Benchmark for CsCl-type ScCu

Band gap. Measurements give 0 eV (CsCl type, a metal, no gap). Calculations give 0.00 eV with LDA+SOC, 0.00 eV with DFT-r2SCAN, 0.00 eV with RPBE, 0.00 eV with MS2, 0.00 eV with revPBE, 0.00 eV with WC, 0.00 eV with DFT-PBE, 0.00 eV with AM05, 0.00 eV with optB88-vdW, 0.00 eV with PBEsol+SOC, 0.00 eV with DFT-PBEsol, 0.00 eV with rev-vdW-DF2, 0.00 eV with DFT (LDA) and 0.00 eV with optB86b-vdW.

Volume. Experiment gives 17.26 Å³/atom (diffraction). Calculations give 16.89 Å³/atom with rev-vdW-DF2, 17.05 Å³/atom with PET-OMATPES (a learned potential that was trained on r²SCAN), at its own relaxed structure and not DFT's, 15.87 Å³/atom with DFT (LDA), 17.37 Å³/atom with PBE0, 17.24 Å³/atom with SevenNet-0 (machine-learned potential), 16.55 Å³/atom with DFT-PBEsol, 17.05 Å³/atom with PET-MAD (a learned potential that was trained on r²SCAN), at its own relaxed structure and not DFT's, 16.37 Å³/atom with AM05, 16.56 Å³/atom with r²SCAN+D3, 17.34 Å³/atom with MACE-MPA-0 (machine-learned potential), 16.66 Å³/atom with revTPSS, 17.72 Å³/atom with B3LYP, 17.31 Å³/atom with DFT-PBE and 17.42 Å³/atom with DFT-HSE06.

Lattice constant a. Measurements give 3.256 Å (CsCl type, 298 K) and 3.257 Å (experimental lattice constant quoted from earlier work). Calculations give 3.217 Å with vdW-DF-cx, 3.297 Å with RPBE, 3.225 Å with r²SCAN+rVV10, 3.239 Å with DFT-r2SCAN, 3.227 Å with vdW-DF3-opt2, 3.263 Å with PBE0, 3.203 Å with PBE+D3, 3.211 Å with DFT-PBEsol, 3.166 Å with DFT (LDA), 3.259 Å with DFT-PBE, 3.251 Å with r²SCAN0, 3.315 Å with vdW-DF2, 3.241 Å with optB88-vdW and 3.266 Å with DFT-HSE06.

Melting point. In the lab it is 1399 K (B2). Calculations give 1397 K with DFT-PBEsol.

Superconducting temperature. Measurements give 0.47 K (CsCl type). Calculations give 0.81 K with r²SCAN, by McMillan's formula, 0.4 K with isotropic Eliashberg theory in PBEsol, 0.67 K with DFT-r2SCAN, 0.83 K with r²SCAN, by Allen and Dynes formula and 0.5 K with anisotropic Eliashberg theory in PBEsol.